DFT results

According to LDA, hexagonal tungsten disulfide in P6₃/mmc (+3.6% biaxial strain in the (0001) plane, other dimensions held) has an electron effective mass m* of 0.41 mₑ.
At the PBE+D3(BJ) level, cotunnite-type CaH2 in Pnma (-1.6% biaxial strain in the (010) plane) shows a total energy per atom referenced to zero strain of 1.926 meV/atom and a ⟨σ∥⟩ (tension positive) of -1.710 GPa.
According to GW (G₀W₀@PBE), monoclinic GaAlS₃ in Cc has a calculated bandgap energy of 3.67 eV.
At the HSE06@PBE level, PbAl2ZrO6 in I-42m (at 5 GPa) shows a calculated direct band gap of 4.108 eV.
According to PBEsol, ZnSnS2 in R-3m has a mean atomic volume of 19.6 Å³/atom.
According to PBEsol, rhombohedral EuPbS₂ in R3̄m has a mean atomic volume of 25.1 Å³/atom.
At the PW91 level, CuCrO2 in C2/m (+1% biaxial strain in the (001) plane, other dimensions held) shows a largest on-site spin moment of 2.716 Bohr magnetons. As measured, CuCrO2 (R-3m) has an ordered moment of 2.8 μB (for Cr, give or take 0.2, the largest moment of an elliptical helix, at 5 K, by neutron diffraction, on a single crystal).
According to SCAN, BiCoO2S in Pmm2 (at 4.5 GPa) has a calculated bandgap energy of 0.00 eV.
At the r²SCAN level, hexagonal TiReTe₄ in P6̄m2 (at 4 GPa) shows a density of states N(E) averaged over approximately EF ± 0.2 eV of 0.704 states/eV per atom.
At the PBE+D4 level, 2H-silicon carbide in P6₃mc shows a formation enthalpy of -0.33 eV/atom. When SiC (cubic, beta, F-43m) is measured, the formation enthalpy is -65.3 kJ/mol (298.15 K).
At the r²SCAN level, NaTl-type LiZn shows a mean atomic volume of 14.2 Å³/atom. Experimentally, LiZn (Fd-3m) has a volume of 15.14 Å³/atom (diffraction).
According to RPBE, cubic lead titanate in Pm3̄m (remark: doubtful: it includes the strain energy of another functional's geometry) has a formation enthalpy of -2.11 eV/atom. As measured, PbTiO3 (P4mm) has a formation enthalpy of -1194 kJ/mol (298 K, Kubaschewski's thermochemical tables).